With PBE+D3(BJ), we obtain for AsClTa in R3m a lattice constant a of 3.104 Å, a lattice constant c of 20.81 Å, a density of 8.357 g/cm³, a mean distance to the nearest neighbour of 2.580 Å, a shortest distance from Cl to its first shell of neighbours of 2.511 Å and a longest distance from Cl to its first shell of neighbours of 2.511 Å.
With PBE, we obtain for SbGaS2Te in Imm2 (remark: without LO-TO splitting) a highest zone-center phonon of 323 cm-1.
With PBE, we obtain for Mo$_{2}$W$_{5}$ in Fmmm a volume of 16.0 Å³/atom.
Calculations on B$_{4}$FeLi$_{6}$O$_{10}$ in P$\bar{1}$ with r²SCAN yield a theoretical gap between filled and empty bands at the mesh's k-points, which can be wider than the band gap (0 if under 0.1 eV) of 1.07 eV.
Calculations on CMoNZr in P3m1 with PBE yield a formation energy of -0.44 eV/atom.
With LDA, we obtain for an isolated sheet of tin disulfide an ionization potential of 6.88 eV.
Calculations on CTlZr$_{2}$ in P6$_{3}$/mmc (keeping the Zr$_{2}$CSn lattice) with revPBE yield a density of states within about 0.2 eV of the Fermi level of 0.315 states/eV per atom.
With r²SCAN, we obtain for AlGa$_{3}$N$_{4}$ in C2/m a volume of 9.1 Å³/atom.
With PBEsol, we obtain for rock-salt magnesium oxide (+3% equibiaxial strain in (111)) a static dielectric constant of 11.8. Measurements on unstrained MgO (Fm-3m) find a static permittivity of 9.7 (298 K).
Calculations on Co3Zn2O8 in P63mc (+1% biaxial strain in the (0001) plane) with SevenNet-0+D3(BJ) (machine-learned potential) yield a volume of 10.0 Å³/atom.
Calculations on CoIrSi$_{2}$ in P4/mmm with PBE yield a bulk modulus of 232 GPa.
Calculations on Mg2InAlO5 in P63/mmc with MACE-MPA-0 (machine-learned potential) yield a formation energy of -2.61 eV/atom.
Calculations on Al$_{2}$B$_{5}$N$_{8}$Sc in Cm with SCAN (remark: doubtful: it includes the strain energy of another functional's geometry) yield a formation energy of -1.01 eV/atom.
Calculations on MnNaP in P4/nmm with AM05 yield a magnetic moment of 0.45 μB/atom.
Calculations on CaGe$_{2}$O$_{6}$Sr in P4/mmm with rigid-ion Morse (force field) yield a shear modulus (Hill average) of 115.5 GPa, a Young's modulus (Hill average) of 292.1 GPa, an elastic constant C11 of 306.8 GPa, an elastic constant C12 of 160.1 GPa, an elastic constant C13 of 156.3 GPa and an elastic constant C33 of 303.0 GPa.
Calculations on hafnium silicon selenide in P4/nmm (+2% equibiaxial strain in (001)) with PBE+D3(BJ)-ATM+SOC yield a mean in-plane stress, positive in tension of 4.633 GPa.
With EAM (force field), we obtain for Mo$_{3}$Ta$_{2}$W$_{2}$ in C2/m a lowest optical phonon at the zone centre (negative if imaginary) of 80.39 cm⁻¹.
With PW91, we obtain for zinc-blende cadmium sulfide in F$\bar{4}$3m a volume of 26.1 Å³/atom. As measured, it has a volume of 24.81 Å³/atom (diffraction).
Calculations on CoNbSe$_{4}$ in P$\bar{6}$m2 with rev-vdW-DF2 yield a volume of 19.6 Å³/atom.
With PET-OMat-S (machine-learned potential), we obtain for CoFeLa$_{2}$O$_{6}$ in C2/m a volume of 11.9 Å³/atom.
Calculations on NbMo2ReS8 in P-6m2 (-1.5% biaxial strain in the (0001) plane) with PBE+D3(BJ) yield a theoretical band gap of 0.00 eV.
Calculations on tin dioxide in P6$_{2}$22 with HSE06@PBE yield a theoretical band gap of 3.46 eV. In the lab, SnO2 (P42/mnm) shows a band gap of 3.6 eV (300 K, optical).
Calculations on Hf$_{2}$O$_{8}$TiZr in Pmm2 with PBEsol yield a lattice constant a of 3.515 Å, a lattice constant b of 7.053 Å, a lattice constant c of 5.154 Å, a density of 8.112 g/cm³ and a mean distance to the nearest neighbour of 1.994 Å.
With LDA, we obtain for CaCdF$_{4}$ in P4/mmm (-1.6% equibiaxial strain in (100)) an electron effective mass of 0.49 m_e.